DFT results

compound	space group	functional	remark	calculated band gap [eV]	observed
cesium erbium cadmium telluride (CsErCdTe₃)	#63	r2SCAN	4f levels left out	1.94	-
TlSbTeSe	Pm	HSE06	-	0.48	-
radium hafnium tungsten oxide (Ra₂HfWO₆)	#127	r²SCAN+U	-	1.24	-
iridium selenide (Ir₃Se₈)	#148	r2SCAN	-	0.00	-
CsO₈ScSe₂	#147	HSE06	-	6.39	-
YNi₂In intermetallic	#51	r2SCAN	-	0.00	-
barium iridium silicide (Ba₂IrSi₅)	#38	PBE	-	0.00	-
calcium yttrium phosphide (Ca₂Y₂P₃)	#166	r²SCAN+rVV10	-	0.00	-
sodium niobium oxide (NaNbO₃)	#62	r2SCAN	-	2.52	NaNbO3 (Pbcm): band gap 3.4 eV (approximate typical value)
cesium gallium chloride (CsGaCl₄)	#82	HSE06	-	6.21	-
zirconium palladium phosphide (ZrPdP)	#189	r2SCAN	-	0.00	-
cubic BaO₃Zr	-	DD-r²SCANH with spin-orbit coupling	-	5.57	band gap 5.0 eV (perovskite, powder, optical spectroscopy)
IrPtBe₂ intermetallic	#225	PBE	-	0.00	-
sodium manganese iron antimonide (Na₅Mn₄Fe₂Sb₆)	#1	r2SCAN	-	0.43	-
microcline AlKO₈Si₃	-	r²SCAN0	-	7.99	-
IrAu₃Zn₄ intermetallic	#229	r2SCAN	-	0.00	-